Computed values

| Compound | Space group | System | experiment | Theory | Remark | Result |
|---|---|---|---|---|---|---|
| Sn4La3 | #63 | - | - | r²SCAN | - | bulk modulus B 57 GPa |
| VAg24Sb7S32(110) surface | #8 | - | - | r²SCAN | - | specific surface energy 0.19 J/m^2 |
| Hf2CN | R-3m | (10-14) surface | - | RPBE | - | RPBE adsorption energy of O 0.17 eV |
| AlIn3N4(31-3) surface | #8 | - | - | r2SCAN+rVV10 | - | specific surface energy 1.77 J/m^2 |
| ZnHgCa2Te4 | #121 | - | - | r²SCAN | - | density 4.71 g/cm³; formation energy with respect to competing phases 205 meV per atom; atomisation energy per atom 2.85 eV/atom |
| 2H-tungsten diselenide(0001) surface | #194 | - | - | r2SCAN+D4 | - | specific surface energy 0.17 J/m^2 |
| rock-salt HfN | Fm-3m | (100) surface | - | RPBE | - | RPBE adsorption energy of H -0.414 eV |
| Ni3TlS3(21-30) surface | #176 | no spin | - | r²SCAN | perhaps lowered by a distortion | specific surface energy 0.18 J/m^2 |
| MnTa4C2S4 | R-3m | - | - | r2SCAN+rVV10 | the magnetic order is undecided | net magnetization 0.00 μB per atom |
| Gd2GeB2O8 | #14 | - | - | HSE | - | computed smallest direct band-gap energy E_g,dir 5.96 eV; computed fundamental gap including spin–orbit effects 5.70 eV |
| CsCl-type RuHf | - | - | - | r²SCAN | - | bulk modulus B 209 GPa |
| tetraarsenic triselenide | #166 | - | - | r2SCAN+rVV10 | - | bulk modulus B 39 GPa |
| Pr2Zr2O7 | Fd-3m | - | - | r²SCAN | 4f levels left out | computed VBM–CBM gap 4.24 eV |
| La3Ni4Ga4 | I-43m | (321) surface | - | r²SCAN | - | specific surface energy 1.28 J/m^2 |
| KPtSn3 | I4mm | - | - | RPBE | −0.95 eV and −1.08 eV on other faces | ΔE_CO* (RPBE) -0.78 eV |
| MoNb2(116) surface | #139 | - | - | r²SCAN | - | work function Φ 3.76 eV |
| ThK2Te3 | #12 | I_Te | - | derived from HSE06, and from the study of a defect (r2SCAN, against HSE06's band edges, with one trapped carrier's self-interaction removed) | - | defect formation energy of the ionised donor at the conduction band edge 1.25 eV |
| SrTiGeO5 | P21/c | - | volume = 12.75 Å³/atom (diffraction) | r2SCAN+rVV10 | - | volume 12.6 Å³ per atom |
| Zn4TeSe2S | #82 | - | - | HSE06+D3 | - | computed smallest direct band-gap energy E_g,dir 2.42 eV; computed fundamental gap including spin–orbit effects 2.24 eV; density 5.31 g/cm³; formation energy with respect to competing phases 25 meV per atom |
| Pd2Th2Sb | #127 | neutral V_Th | - | r²SCAN | - | net magnetic moment of the vacancy supercell relative to the pristine supercell 0.00 Bohr magnetons |
| CuBa2O4 | #139 | - | - | r²SCAN | - | Wulff shape elongation 1; equilibrium crystal shape (ECS) flatness 1.84; percentage of total facet area from the dominant form in the equilibrium morphology 49 %; ⟨γ⟩_Wulff 0.576 J/m^2; formation energy of a 5 nm nanoparticle -1.855 eV/atom; equilibrium crystal shape (ECS) sphericity Ψ 0.82 |
| Ruddlesden-Popper Ba2PbO4 | I4/mmm | (001) surface | - | r2SCAN+rVV10 | - | specific surface energy 0.77 J/m^2 |
| HgNi2Y6 | #71 | - | - | r²SCAN | - | shear modulus μ 22 GPa; tensile modulus 59 GPa |
| TiTe4 | P4/mcc | (111) surface | - | r²SCAN | - | work function Φ 4.73 eV |
| Zr3Ge(310) surface | #86 | - | - | r2SCAN+rVV10 | - | specific surface energy 2.08 J/m^2 |
| Be5Co3(110) surface | #229 | - | - | r²SCAN | on the CoBe3 side of (110), O next to Be and Co, H to Co | kinetic barrier to dissociation of surface-bound H2O with the r2SCAN meta-GGA 0.66 eV; r2SCAN saddle-point energy for H2O dissociation -0.052 eV; r2SCAN energy of H2O fragments coadsorbed on neighboring sites -1.70 eV |
| CuAg2PS4 | #82 | - | - | r²SCAN | - | bulk modulus B 67 GPa |
| ZrLa2N3 | #164 | - | - | r²SCAN | - | volume 15.8 Å³ per atom |
| Au3Pd2Y3 | #189 | - | - | r²SCAN | - | volume 21.2 Å³ per atom |
| Ba2Ca2Cu3HgO8 | P4/mmm | - | Ba2Ca2Cu3HgO8 (Hg-1223, P4/mmm): bulk modulus = 92.6 GPa (optimally doped) | r²SCAN | - | bulk modulus B 97 GPa |
| PtV2C | #194 | - | - | r²SCAN | - | shear modulus μ 127 GPa; tensile modulus 327 GPa |
| Pd3Ca2 | #64 | - | - | r²SCAN | - | density 6.28 g/cm³; formation energy with respect to competing phases 9 meV per atom; atomisation energy per atom 3.98 eV/atom; density of states at the Fermi level 0.25 per eV per atom |